Computed values

ReMo3Se8 (Imm2) | r2SCAN+rVV10 | formation enthalpy: -0.60 eV/atom
scandium indium aluminum nitride ScInAlN₃ (No. 156), uniaxial strain ε = -1.5% along [11̄00] | HSE06 | calculated band gap: 2.89 eV
Cs4HFBr2 (Cmmm), -3.6% biaxial strain in the (010) plane | PBE (remark: doubtful) | hole eff. mass (directional harmonic avg.): 5.660 m_e
ordered In₀.₅Al₀.₅N (No. 160) | PBEsol | V/N: 12.9 Å^3/atom
cubic SrTiO₃ | PBEsol | V/N: 11.8 Å^3/atom [measured: volume = 11.91 Å³/atom (diffraction)]
ruthenium iridium nickel silicide RuIr₂Ni₃Si₃ (No. 38) | SevenNet-l3i5 (machine-learned potential) | formation enthalpy: -0.58 eV/atom
rock-salt SiC (Fm-3m) | PET-OMAD-S (machine-learned potential) | relative total energy (P63mc phase taken as zero): 658.1 meV/atom
ZrSSe, two-dimensional crystal, +3% in-plane biaxial strain | PBEsol | hole eff. mass (directional harmonic avg.): 0.207 m_e | energy relative to the unstrained structure: 17.02 meV/atom | average in-plane stress (tensile positive): 2.333 N/m
wurtzite GaAs (No. 186), (0001) plane strained biaxially by +3% | MS2 | V/N: 24.1 Å^3/atom [measured: unstrained GaAs (F-43m): volume = 22.59 Å³/atom (diffraction)]
PdPtSn₈ intermetallic (No. 21), uniaxial strain ε = +1.5% along [100] | PBE | density of electronic states g(E) within roughly 0.2 eV on either side of the Fermi level: 0.423 states/eV per atom | energy relative to the unstrained structure: 1.480 meV/atom | uniaxial stress σ (positive in tension): 1.129 GPa
ordered In₀.₅Ga₀.₅Sb (No. 156), (101̄0) plane strained biaxially by -3.6% | MACE-MPA-0 (machine-learned potential) | V/N: 31.5 Å^3/atom
InGeSbTe₄ (No. 119) | r2SCAN (remark: doubtful: it includes the strain energy of another functional's geometry) | formation enthalpy: -0.07 eV/atom
cesium vanadium fluoride Cs₃VF₈ (No. 186) | PBE+U | V/N: 20.5 Å^3/atom
VTa intermetallic (No. 166) | LDA (remark: doubtful: it relaxed to a cell whose proportions differ from the given one's by over 8%) | V/N: 15.4 Å^3/atom
MgTiO3 (C2/m), +2% biaxial strain in the (001) plane | PBEsol | average electron effective mass: 4.67 m_e
B3AlN3As (P3m1) | r2SCAN | V/N: 9.0 Å^3/atom
palladium cobalt nickel silicide Pd₃Co₂NiSi₃ (No. 6) | SevenNet-l3i5 (machine-learned potential) | lowest ω_opt(Γ) (< 0 if imaginary): 69.62 cm^-1
CdInAlO4 (R3m), +2% uniaxial strain along [0001] | revPBE+D3(BJ) | average electron effective mass: 0.22 m_e
rhombohedral CrCl₃, uniaxial strain ε = -0.75% along [112̄0] | rVV10 | magnetic moment: 0.75 μB/atom [measured: unstrained CrCl3 (rhombohedral low-temperature phase, R-3): saturation moment per atom = 0.75 μB (in a saturating field, 2 K, magnetization)]
rock-salt TiN | RPBE | density of electronic states g(E) within roughly 0.2 eV on either side of the Fermi level: 0.438 states/eV per atom | Fermi velocity averaged over the Fermi surface: 6.869 10⁵ m/s
rhombohedral KNbO₃ (No. 160), [0001] axis strained by +2%, remaining dimensions unchanged | PBE | energy relative to the unstrained structure: 2.709 meV/atom | uniaxial stress σ (positive in tension): 3.509 GPa
GeSi3 (R3m), -1.5% biaxial strain in the (0001) plane | PBEsol | lowest ω_opt(Γ) (< 0 if imaginary): 88.82 cm^-1
gallium germanide GaGe₁₁ (No. 8) | PET-MAD-S 1.6 (machine-learned potential) (remark: doubtful: it relaxed to a cell whose proportions differ from the given one's by over 8%; without LO-TO splitting) | top zone-centre optical mode: 214 cm^-1
Co2GeSi (P21), +1% biaxial strain in the (001) plane | PET-OMAD-S+D3(BJ) (machine-learned potential) | energy relative to the unstrained structure: 2.550 meV/atom | average in-plane stress (σxx + σyy)/2 (tensile > 0): 3.709 GPa